Computed values

cubic ruthenium diselenide by evGW0 from r2SCAN → lowest direct quasiparticle bandgap at the evGW₀ level 0.75 eV
hexagonal ZrNi2Ge [P6_3/mmc] by r²SCAN → shear elastic modulus 85 GPa, modulus of elasticity 220 GPa
monoclinic MgCu2SiTe2S2 [C2] by r²SCAN → average volume per atom 22.8 Å^3/atom
orthorhombic GaBaNaS3 [Pnma] by HSE → average volume per atom 25.4 Å^3/atom [observed: volume = 24.86 Å³/atom (296 K, diffraction)]